Calculated properties

Ta4GaSi (#124) | r²SCAN | net magnetization: 0.00 μB per atom
CrB-type PrNi, H interstitial defect | r²SCAN (remark: 4f moments left out) | interstitial hydrogen binding energy: 0.58 eV | change in cell volume induced by one extra hydrogen atom: 7.9 Å3 | H-induced change in net cell magnetic moment (one atom added): 0.00 Bohr magnetons
MgHf3Pt2 (Fd-3m) | r²SCAN | bulk modulus B0: 120 GPa
CaRh4Bi12 (#204) | r²SCAN | ΔEf: -0.26 eV atom⁻¹
ZrNb2C3 (#71) | r²SCAN (remark: +0.21 eV on another face) | meta-GGA (r2SCAN) adsorption energy for *O: -0.051 eV
CaMgBi (#139) | r²SCAN+rVV10 | bulk modulus B0: 43 GPa
TiGeSb (P4/nmm), (001) surface, sites: 2 | the study of adsorption in the RPA (on RPBE's orbitals and r²SCAN's structures) | E_ads^RPA(CO): -0.25 eV
Ca3Al2O6 (R3c) | r²SCAN | ΔEf: -3.25 eV atom⁻¹ [experiment: Ca3Al2O6 (Pa-3): formation enthalpy = -3590 kJ/mol (298 K, thermochemical tables)]
Ba6GeO2 (C2/m) | r²SCAN+rVV10 (remark: the magnetic order is undecided) | maximum local magnetic moment: 0.05 Bohr magnetons | μ0M: 0.00 T | magnitude of the spin polarisation P at the Fermi energy: 69 %
(10-10) LN-type zinc metastannate surface | band alignment in G0W0 (on r²SCAN's bands) | G0W0 ionization potential: 8.35 eV | EA (G0W0): 4.70 eV
TaMo6 (#139) | r²SCAN | net magnetization: 0.00 μB per atom
AuZnAl (Fddd) | r²SCAN | mass density: 8.83 g/cm³ | energy relative to competing phases: 33 meV atom⁻¹ | E_coh: 3.14 eV atom⁻¹ | electronic density of states at the Fermi level N(EF): 0.31 per eV per atom
Ga15BN16 (#229) | r²SCANh | theoretical band gap in the presence of spin-orbit coupling: 1.32 eV | mass density: 7.34 g/cm³ | energy relative to competing phases: 629 meV atom⁻¹
Bi2Ti4O11 (C2/m), Rh on Ti's site | the study of a defect (r²SCAN, against HSE06's band edges) | defect formation energy E_f (EF at midgap, most favorable chemical potentials): 0.66 eV
SrPdIn2 (#63) | r²SCAN | ΔEf: -0.70 eV atom⁻¹
Cs2PdC2 (P-3m1) | r²SCAN | net magnetization: 0.00 μB per atom